Simulation summary

r²SCAN+rVV10 predicts that rocksalt NaBr (space group #225) has a volume of 25.6 Å³/atom. When it is measured, the volume is 26.64 Å³/atom (diffraction).
r2SCAN meta-GGA gives hexagonal Ca4Cu3Zn2P5 (space group #194) a volume of 18.6 Å³/atom. Experimentally, it has a volume of 18.72 Å³/atom (diffraction).
r2SCAN meta-GGA gives cubic TbS (space group #225) a volume of 21.2 Å³/atom. As measured, it has a volume of 20.98 Å³/atom (diffraction).
r2SCAN meta-GGA gives hexagonal Ca5P3F (space group #193) a volume of 21.2 Å³/atom.
r²SCAN+rVV10 predicts that Pm7AgCl12 (space group R-3) has a volume of 27.9 Å³/atom.
r2SCAN meta-GGA gives rhombohedral YScO3 (space group #148) a volume of 13.0 Å³/atom.
r2SCAN meta-GGA gives rhombohedral La3Mg2Sb3O14 (space group #166) a volume of 13.1 Å³/atom.
r2SCAN meta-GGA predicts that layered perovskite NaLaTiO4 has a volume of 13.2 Å³/atom.